Simulation summary

Measurements on SrTiO3 (Pm-3m) find an electronic permittivity of 5.8 (powder, infrared reflectivity fit). Measurements on SrTiO3 (cubic, Pm-3m) find a refractive index of 2.409 (at 589 nm, synthetic). At the r2SCAN+D3(BJ) level, SrTiO3 (strontium titanium oxide) (Imma) shows a relative permittivity ε_r (electronic contribution, averaged over directions) of 5.635 and a n_∞ (orientational average) of 2.374.
According to DFT-PBEsol, CsYTeSe (R3m) has a cell volume per atom of 34.4 Å3/atom.
Experimentally, InBi (P4/nmm) has a volume of 29.88 Å³/atom (diffraction). At the DFT-PBEsol level, InBi (indium bismuthide) (P4/nmm) shows a cell volume per atom of 29.2 Å3/atom.
At the DFT-r2SCAN level, ordered Ga0.8Al0.2Sb (Imm2) shows a crystallographic density D_x of 5.243 g/cm^3, an average distance from each atom to its closest neighbor of 2.657 angstrom, a unit-cell edge length a of 4.346 angstrom, a unit-cell parameter b of 21.72 angstrom, a c lattice constant of 6.139 angstrom and a Sb-site bond length averaged over the 4 nearest neighbours of 2.660 angstrom.
At the DFT-r2SCAN level, In6N2P2SbAs (P1) shows a density of states N(E) averaged over approximately E_F ± 0.4 eV of 0.057 states/eV per atom and an In3NPAs–In3NPSb mixing energy (Cm endmembers as reference) of 5.351 meV atom⁻¹.
Experiment gives unstrained MoB (I41/amd) a volume of 10.23 Å³/atom (diffraction). According to DFT-r2SCAN, beta-molybdenum monoboride (+1% (010) biaxial strain) has a cell volume per atom of 10.4 Å3/atom.
According to DFT-r2SCAN, InGa2B2As5 (R3m) (at 3 GPa) (remark: without LO-TO splitting) has a top zone-centre optical mode of 640 cm-1.
According to DFT-r2SCAN, TaMnIr2 (I-4m2) (remark: not the ground state) has a net magnetization of 0.83 μB/atom.